Computed values

monoclinic Mo1 S3 Se1 V1 (Pm) by rVV10 (remark: without LO-TO splitting) -> highest Γ-point phonon frequency 409 cm-1
tetragonal Cr1 O8 Rb3 (I$\bar{4}$2m) by SevenNet-0+D3(BJ) (machine-learned potential) (remark: without LO-TO splitting) -> highest Γ-point phonon frequency 894 cm-1 [measured: highest zone-centre phonon 916 cm⁻¹ (powder, room-temperature Raman)]
orthorhombic Ag1 Au3 La4 (Pmm2) by GGA-PBEsol (remark: without LO-TO splitting) -> highest Γ-point phonon frequency 123 cm-1
monoclinic Ca1 I2 O6 (C2/c) by GGA-PBEsol (remark: without LO-TO splitting) -> highest Γ-point phonon frequency 762 cm-1
RhAg3Pd2 (P4/mmm) by MACE-MPA-0 (machine-learned potential) (remark: without LO-TO splitting) -> highest Γ-point phonon frequency 168 cm-1
CoPtFe5 (R3m) by EAM (force field) (remark: without LO-TO splitting) -> highest Γ-point phonon frequency 275 cm-1
Ni2Co4Pd (R3m) by MACE-MPA-0 (machine-learned potential) (remark: without LO-TO splitting) -> highest Γ-point phonon frequency 257 cm-1
cubic Al8 Cu3 Ir1 (Pm$\bar{3}$m) by PET-OMat-S (machine-learned potential) (remark: without LO-TO splitting) -> highest Γ-point phonon frequency 334 cm-1
trigonal Ba2 Pb1 S3 (P$\bar{3}$m1) by WC (remark: without LO-TO splitting) -> highest Γ-point phonon frequency 238 cm-1
orthorhombic Ag1 Cu1 Ni4 (Amm2) by GGA-PBEsol (remark: without LO-TO splitting) -> highest Γ-point phonon frequency 274 cm-1
C4H4I2ZnN2 (C2/c) by r2SCAN+D3(BJ) (remark: without LO-TO splitting) -> highest Γ-point phonon frequency 3217 cm-1
cubic O6 Sr1 Ta1 Y1 Zn1 (F$\bar{4}$3m) by GGA-PBEsol (remark: without LO-TO splitting) -> highest Γ-point phonon frequency 879 cm-1